DFT results

Task: estimate the optB88-vdW result for ordered In0.5Al0.5P [P-4m2] (with the lattice vectors of GaAlP2).
Answer: effective mass of electrons 0.33 mₑ

Task: estimate the GGA-PBEsol result for AlP [I-4m2].
Answer: mass density 2.355 g cm⁻³, mean distance to the closest neighbouring atom 2.367 angstrom and mean separation ⟨d⟩ between aluminum and its 4 closest neighbors 2.367 angstrom
In experiments on AlP (cubic, F-43m), the density is 2.4 g/cm³ (300 K).

Q: What does GGA-PBEsol give for wurtzite GaN [P63mc]?
A: The bulk modulus B0 is 190 GPa.
Experimentally, it has a bulk modulus of 194 GPa (hexagonal, Voigt average of measured single-crystal stiffnesses).

Q: What does GGA-PBEsol give for cubic BAs [F-43m]?
A: The max. Γ phonon freq. (computed cell) is 731.2 cm-1.

Q: What does GGA-PBEsol give for As1 Li1 O3 [R-3c]?
A: The enthalpy of formation is -1.4 eV per atom.

Task: estimate the GGA-PBEsol result for W2GeSi3 [P4mm].
Answer: V/N 14 Å3/atom

Task: estimate the r²SCAN result for MoTaC2 [R3m].
Answer: mass density 9.369 g cm⁻³, mean distance to the closest neighbouring atom 2.037 angstrom, lattice parameter a 3.365 angstrom, c lattice constant 16.32 angstrom and mean distance between the tantalum site and the 4 closest atoms 2.077 angstrom

Task: estimate the GGA-PBE result for Hf2 N4 Nb1 Zr1 [I-4m2].
Answer: DOS within ~0.2 eV of EF 0.375 states/eV per atom

Task: estimate the GGA-PBE result for zinc-blende AlAs [F-43m] (-1% uniaxial strain along [111]).
Answer: calculated energy gap 1.4 eV
Experiment gives unstrained AlAs (F-43m) a band gap of 2.16 eV.

Task: estimate the BLYP result for H-phase Ti2AlC.
Answer: enthalpy of formation -0.8 eV per atom

Q: What does mBJ give for antifluorite Li2Te [Fm-3m] (+1.2% uniaxial strain along [111])?
A: The hole eff. mass (directional harmonic avg.) is 0.594 mₑ.

Q: What does PET-OMAD-S (machine-learned potential) give for D022 TaAl3 [I4/mmm] (-3.6% biaxial strain in the (110) plane)?
A: The V/N is 15 Å3/atom.
Measurements on unstrained TaAl3 (I4/mmm) find a volume of 15.75 Å³/atom (293 K, diffraction).

Q: What does GGA-PBEsol give for ordered In0.5Sc0.5N [P-4m2]?
A: The effective mass of electrons is 0.27 mₑ.

Task: estimate the WC result for wurtzite ZnO [P63mc] (-0.8% biaxial strain in the (0001) plane).
Answer: effective mass of electrons 0.15 mₑ
Experiment gives unstrained ZnO (P63mc) an electron mass of 0.24 m_e (298 K).

Q: What does GGA-PBEsol give for Ga1 Ru2 Ta3 [P4/mmm]?
A: The bulk modulus B0 is 207 GPa.

Task: estimate the GGA-PBE result for alpha-Ti [P63/mmc] (at 12 GPa) (remark: doubtful).
Answer: mean Fermi speed 2.755 10⁵ m/s

Task: estimate the GGA-PBEsol result for ordered Cs0.5K0.5H [P4/mmm].
Answer: mass density 2.661 g cm⁻³, mean distance to the closest neighbouring atom 2.999 angstrom, mean separation ⟨d⟩ between potassium and its 6 closest neighbors 3.006 angstrom and mean separation ⟨d⟩ between cesium and its 6 closest neighbors 3.006 angstrom

Task: estimate the LDA result for antifluorite Mg2Sn.
Answer: frequency of the lowest Γ-point optical mode (negative values denote imaginary frequencies) 196.1 cm-1

Q: What does PBE+D3 give for B2 AuZn [Pm-3m] (+1% uniaxial strain along [111])?
A: The V/N is 16 Å3/atom.
Measurements on unstrained AuZn (Pm-3m) find a volume of 15.48 Å³/atom (diffraction).

Q: What does GGA-PBEsol give for Be1 Te1 [F-43m] (+1% uniaxial deformation along [111], cell otherwise fixed)?
A: The hole eff. mass (directional harmonic avg.) is 0.279 mₑ, the ΔE vs. the undeformed cell is 0.732 meV per atom and the uniaxial stress (tension positive) is 1.266 GPa.

Q: What does GGA-PBEsol give for Co1 Sn2 [I4/mcm]?
A: The ρ(300 K) is 13 uOhm cm.

Task: estimate the LDA result for Al1 B3 N4 [Cm].
Answer: V/N 7 Å3/atom

Q: What does rSCAN give for half-Heusler TiNiGe?
A: The calculated energy gap is 0.8 eV.

Q: What does PBE+D3(BJ) give for SiC [P3m1] (+1.5% biaxial strain in the (0001) plane)?
A: The calculated energy gap is 1.0 eV.
Experimentally, unstrained SiC (phase not stated) has a band gap of 3.3 eV.

Task: estimate the GGA-PBEsol result for β-NaN3 (at a pressure of 9 GPa) (remark: without LO-TO splitting).
Answer: maximum zone-center phonon frequency (no LO-TO splitting) 2357 cm-1

Q: What does GGA-PBE give for Al2 Y1 [Fd-3m]?
A: The V/N is 20 Å3/atom.

Task: estimate the GGA-PBEsol result for H8 Lu3 Ti1 [Pm-3m].
Answer: mass density 8.649 g cm⁻³, mean distance to the closest neighbouring atom 1.993 angstrom, lattice parameter a 4.813 angstrom, mean separation ⟨d⟩ between lutetium and its 8 closest neighbors 2.135 angstrom and mean separation ⟨d⟩ between titanium and its 8 closest neighbors 1.945 angstrom

Task: estimate the SevenNet-l3i5 (machine-learned potential) result for NiAs-type NiSb.
Answer: frequency of the lowest Γ-point optical mode (negative values denote imaginary frequencies) 107.3 cm-1

Q: What does GGA-PBEsol give for RuAgCu2 [I-4m2]?
A: The bulk modulus B0 is 180 GPa.

Task: estimate the PET-OMAD-S (machine-learned potential) result for La1 Rb1 S2 [R-3m].
Answer: bulk modulus B0 33 GPa

Task: estimate the LDA result for AlBP2 [R3m] (-1% uniaxial strain along [11-20]).
Answer: V/N 16 Å3/atom

Q: What does HSE06@PBE give for Mg1 O1 (+1% (111) biaxial strain)?
A: The calculated energy gap is 6.3 eV.
Experiment gives unstrained Mg1 O1 (magnesia, Fm-3m) a band gap of 7.8 eV.